First-principles data

| formula | space group | case | theory | remark | result | experiment |
|---|---|---|---|---|---|---|
| delta-vanadium nitride | - | - | PBE | - | average DOS within approximately ±0.2 eV of the Fermi level 0.806 states/eV per atom | - |
| anatase-type tin dioxide | No. 141 | - | rigid-ion Morse (force field) | - | mean atomic volume 13.2 Å³/atom | SnO2 (P42/mnm): volume = 11.97 Å³/atom (diffraction) |
| Al5P3As2 | I-4m2 | - | rSCAN | doubtful | electron effective mass 0.33 m₀ | - |
| Fe2AlB2 MAB phase | - | +0.8% biaxial strain in the (001) plane | PBE | - | d_max from Al to its first coordination shell 2.296 Å; perpendicular strain ε⊥ along the (001) normal -0.632 % | - |